Ta2ZnSe5, sheet; GGA-PBE; electron work function: 4.9 eV
AgMg₂Li (110) surface in Fm3̄m, 7.1 Å film; WC; electron work function: 3.8 eV
BaZn2As2, (101) film, about 12 Å thick (on the ordered crystal's own axes), with Bi for the outermost As; GGA-PBEsol; electron work function: 3.7 eV
AlMn₂As (100) surface in P2₁, 9.4 Å film; GGA-PBE; electron work function: 4.2 eV
orthorhombic NiGe (001) surface, 8.6 Å film; GGA-PBE; electron work function: 4.5 eV
Ti₂PBr (112̄0) surface in P6̄m2, 8.4 Å film; GGA-PBE; electron work function: 4.0 eV
CsCl-type HgLa (110) surface in Pm3̄m, 13.8 Å film; DFT-LDA; electron work function: 3.4 eV
VTi₂C₃ (001) surface in Immm, 18.0 Å film; DFT-LDA; electron work function: 3.5 eV
LiCo2GaO4 in C2/m, (010) surface, 5.7 Å film; r²SCAN+rVV10; electron work function: 4.7 eV
NiIr₂Si₆ (100) surface in Immm, 5.9 Å film; DFT-LDA; electron work function: 5.1 eV
Si2C3 in C2/m, (001) surface, 12.7 Å film; DFT-LDA; electron work function: 5.4 eV
fcc Cu (110) surface, 6.3 Å film; r2SCAN meta-GGA; electron work function: 4.4 eV; vs measured: work function 4.7 eV (fcc, (110) face)
Ga₂Ni₂S₄BrCl₃, two-dimensional crystal; r2SCAN meta-GGA; electron work function: 5.9 eV
AgIn in P-6m2, (11-20) surface, 6.5 Å film; GGA-PBE; electron work function: 4.1 eV
Cu2GeSe3 in Cc, (010) surface, 5.9 Å film; r2SCAN meta-GGA; electron work function: 5.5 eV
WTiO₄ (001) surface in P4̄2₁m, 11.6 Å film; DFT-LDA; electron work function: 4.0 eV
CuScSi (101̄0) surface in P6̄2m, 11.0 Å film; r2SCAN meta-GGA; electron work function: 3.1 eV
Hf2Ta3C5 in Immm, (010) surface, 9.0 Å film; WC; electron work function: 3.4 eV
Si4CGe3 in Cm, (010) surface, 5.5 Å film; DFT-LDA; electron work function: 5.1 eV
VTiO₄ (100) surface in Cmmm, 6.4 Å film; GGA-PBE; electron work function: 5.4 eV
MnNbP (010) surface in Pnma, 3.6 Å film; GGA-PBE; electron work function: 4.3 eV
FeO in P42/mmc, (101) surface, 9.7 Å film; revPBE (remark: not the ground state); electron work function: 4.4 eV; vs measured: FeO (NaCl type, Fm-3m): work function 3.85 eV
Al₂CuNiPt (112̄0) surface in P3m1, 6.1 Å film; GGA-PBE; electron work function: 4.6 eV
PtNiGeSi in Pmn21, (100) surface, 10.7 Å film; WC; electron work function: 4.7 eV
Mo₂Ta₂CN (100) surface in I4̄m2, 6.5 Å film; GGA-PBE; electron work function: 3.7 eV
W2MoSi6 in C2/m, (001) surface, 4.5 Å film; GGA-PBE; electron work function: 4.7 eV
CuCo (100) surface in C2/m, 4.0 Å film; vdW-DF-cx; electron work function: 4.8 eV
Sn₄Pt (110) surface in Ccce, 5.6 Å film; GGA-PBEsol; electron work function: 4.4 eV; vs measured: Sn4Pt (orthorhombic Sn4Pt, Ccce): work function 4.7 eV (film, (010) face, photoemission secondary electron cut-off)
Li₃Hg (110) surface in Fm3̄m, 6.9 Å film; GGA-PBE; electron work function: 3.4 eV
BiAlV (0001) surface in P3₁12, 12.1 Å film; WC (remark: doubtful); electron work function: 4.1 eV
ReSTe in F-43m, (001) surface, 5.1 Å film; HSE06 hybrid DFT (remark: doubtful: the k-mesh, or the interpolation on it, may be too coarse); electron work function: 5.0 eV
ZrHfSe₂Te₂ in P2/m, two-dimensional crystal, 2 layers; rev-vdW-DF2 (remark: doubtful); electron work function: 4.8 eV